monoclinic CuRbH2O2 (space group No. 5) was studied in DFT-PBEsol (remark: doubtful), where its hole mass (harmonic mean over directions) equals 7.357 m_e.
rock-salt AlN (+1% biaxial strain in the (111) plane) was studied in DFT-PBEsol (remark: without LO-TO splitting), where its top optical phonon equals 445 cm-1. Measurements on AlN (F-43m) find a highest zone-centre phonon of 646 cm⁻¹ (film, infrared spectroscopic ellipsometry).
hexagonal InLiO2 (space group No. 187) was studied in DFT-PBE, where its transverse speed of sound in a polycrystal equals 3.021 km/s and its elastic Debye temperature equals 431.5 K.
Within PET-OMat-S (machine-learned potential), orthorhombic Ag2Ir3Ru5 (space group No. 65) is found to have a bulk modulus of 234 GPa.
Within DFT-PBE, MgSnN2 (space group R3m) is found to have a lowest optical phonon at the zone centre (negative if imaginary) of 122.8 cm⁻¹.
Fe3Co2Pt (space group P-3m1) was studied in WC, where its density of states within about 0.2 eV of the Fermi level equals 1.060 states/eV per atom, its spin polarisation near the Fermi level equals -72.94 % and its largest spin moment on one atom equals 2.779 μB.
Within DFT (LDA), Y2O3 (space group Pbcn) (on the lattice of In2O3) is found to have a theoretical band gap of 4.4 eV. Experimentally, unstrained Y2O3 (Ia-3) has a band gap of 5.6 eV (approximate).
Within WC, a sheet of MoSe2 is found to have a hole mass (harmonic mean over directions) of 0.637 m_e.